| formula | space group | system | theory | result | measured |
|---|---|---|---|---|---|
| cubic Cs2TlAlCl6 | Fm-3m, #225 | +1.5% biaxial strain in the (111) plane | HSE | mean atomic volume 32 Å³ per atom | - |
| tetragonal UPS | I4/mmm, #139 | - | HISS | magnetization M 0.7 μ_B/atom | UPS (P4/nmm): saturation moment per atom 0.3467 μB (5 K, spontaneous moment from easy-axis magnetisation) |